DFT-r2SCAN run on LiZnN in F-43m, (110) surface finished: IP = 3.57 eV
DFT-PBEsol run on Cr3B4 in Immm finished: K0 = 319 GPa
DFT-r2SCAN run on InZn₃CuS₅ in #1 finished: enthalpy of formation = -0.83 eV per atom
DFT-HSE06 run on BaFe2O4 in Cmc21 finished: maximum local moment m_max = 3.70 μB, spontaneous magnetization = 0.00 T, energy change from FM to the most stable non-FM ordering = -307 meV per magnetic atom [lab value: ordered moment = 3.74 μB (gamma, stuffed tridymite, orthorhombic Cmc2_1, for Fe, 300 K, neutron powder diffraction)]
r²SCAN+rVV10 run on La₂SrTe₄ in #122 finished: enthalpy of formation = -1.93 eV per atom
DFT-r2SCAN run on PbMnF6 in Fm-3m finished: total magnetic moment per atom = 0.00 Bohr magnetons per atom
r²SCAN+rVV10 run on Cr₃AlMn₂Se₈ in #166 finished: mass density = 5.12 g/cm^3, energy above the convex hull of competing phases = 3 meV per atom, cohesive energy = 4.02 eV per atom
DFT-HSE06 run on orthorhombic perovskite CrCaO₃ finished: maximum local moment m_max = 1.62 μB, spontaneous magnetization = 0.00 T, energy change from FM to the most stable non-FM ordering = -27 meV per magnetic atom [lab value: ordered moment = 1.2 μB (perovskite, for Cr, quoted experimental value)]